Calculated properties

defect chalcopyrite cadmium gallium sulfide [No. 82] by vdW-DF3-opt2 => calculated E_g 2.05 eV [experiment: band gap 3.44 eV (298 K, direct; nature of gap disputed, absorption)]
Pb4Ga4GeS12 [No. 114], r2SCAN-optimized structure by HISS => calculated E_g 3.43 eV [experiment: band gap 2.35 eV (tetragonal, approximate)]
melilite-type Sr2CdGe2OS6, r2SCAN-optimized structure by HSE06 => calculated E_g 3.59 eV [experiment: band gap 3.62 eV (tetragonal)]
orthorhombic plumbous bromide by r²SCAN0 => calculated E_g 4.99 eV [experiment: optical gap 3.93 eV (8 K, two-photon excitation spectroscopy)]
In2BP3O12 [No. 176], r2SCAN-optimized structure by HSE06 with spin-orbit coupling => calculated E_g 6.05 eV
barite-type barium chromate(VI) by MS2 => calculated E_g 3.20 eV [experiment: band gap 2.63 eV (powder, UV-visible diffuse reflectance)]
sodium trihydrogen selenite [No. 14], r2SCAN-optimized structure by HISS => calculated E_g 6.54 eV [experiment: optical gap 4.9 eV (single crystal, 298 K, approximate value, optical absorption edge)]
Ag2GeS3 [No. 36] by PBE0 => calculated E_g 2.38 eV [experiment: band gap 1.98 eV (optical absorption edge)]
spinel tritin tetranitride by RPBE => calculated E_g 0.07 eV [experiment: band gap 1.6 eV (powder, soft X-ray absorption and emission spectroscopy)]
Tl4PbTe3 [No. 140] by B3LYP => calculated E_g 1.11 eV [experiment: band gap 0.19 eV (tetragonal, single crystal, ellipsometry / UV-vis diffuse reflectance)]
Na2ZnSn2S6 [Fdd2], on the r2SCAN+rVV10 structure by LC-ωPBE => calculated E_g 7.81 eV [experiment: band gap 2.71 eV (orthorhombic)]
CsCuZrS3 [No. 63] by r²SCAN0 => calculated E_g 2.43 eV [experiment: band gap 1.42 eV (diffuse reflectance)]
zinc aluminate spinel [No. 227], r2SCAN-optimized structure by HISS => calculated E_g 7.13 eV
layered LiCoO2 [R-3m], on the r2SCAN+U structure by an optimally tuned hybrid => calculated E_g 2.90 eV
protonated trititanate [No. 12], r2SCAN+rVV10 optimized structure by HSE06 => calculated E_g 4.78 eV [experiment: Ti3O5(OH)2 (layered trititanate, C2/m): band gap 3.65 eV (nanostructure, UV-vis diffuse reflectance)]
thallium selenide iodide [No. 128], r2SCAN+rVV10 optimized structure by mTASK => calculated E_g 2.99 eV [experiment: band gap 1.86 eV (tetragonal, direct)]
NaYTe4O10 [No. 133], r2SCAN-optimized structure by TASK => calculated E_g 4.48 eV
antiferroelectric orthorhombic lead hafnium oxide by optB86b-vdW => calculated E_g 2.65 eV [experiment: band gap 3.4 eV (perovskite, optical measurement)]
barium copper sulfide fluoride [No. 129], r2SCAN-optimized structure by B3LYP => calculated E_g 3.18 eV [experiment: band gap 3.2 eV (optical measurement)]
α-CsCl [Pm-3m], on the r2SCAN+rVV10 structure by HSE06 with spin-orbit coupling => calculated E_g 6.58 eV [experiment: band gap 8.3 eV]
chalcopyrite AISe by B3LYP => calculated E_g 1.08 eV [experiment: band gap 1.24 eV (chalcopyrite, 300 K)]
B1 lead monosulfide by HSE06+D3 => calculated E_g 0.64 eV [experiment: band gap 0.42 eV (NaCl type, 300 K, direct)]
TlInP2Se6 [No. 2] by HSEsol => calculated E_g 2.26 eV
Na7Co2O6 [C2/c] by HSE06+D3 => calculated E_g 1.86 eV
potassium cyanide [No. 59] by PBE0 => calculated E_g 7.76 eV
CsAg5Te3 [No. 136] by RPBE => calculated E_g 0.24 eV
bismuth tellurium chloride [No. 186], r2SCAN+rVV10 optimized structure by G₀W₀@r²SCAN, plus r²SCAN's shift by spin-orbit coupling => calculated E_g 1.18 eV [experiment: band gap 0.7 eV (polar hexagonal layered, optical spectroscopy)]
sulvanite copper niobium selenide [No. 215] by MS2 => calculated E_g 1.50 eV [experiment: optical gap 2.17 eV (from a Tauc plot for direct transitions, at an unstated temperature, by diffuse reflectance, on a powder)]
Ba2GaSe4 [No. 14], r2SCAN+rVV10 optimized structure by B3LYP => calculated E_g 2.32 eV [experiment: band gap 1.63 eV (UV/vis/NIR diffuse reflectance)]
pyrite-type manganese disulphide by r²SCAN0 => calculated E_g 3.44 eV [experiment: band gap 2.0 eV (approximate value quoted from Zhou et al.)]
Ga4SnS7 [No. 7], r2SCAN-optimized structure by CAM-B3LYP => calculated E_g 5.96 eV [experiment: band gap 3.1 eV (monoclinic)]
AuTeI [P21/c] by BLYP (remark: it relaxed far from the starting structure) => calculated E_g 1.04 eV [experiment: optical gap 0.9 eV (approximate value, spectral reflectance)]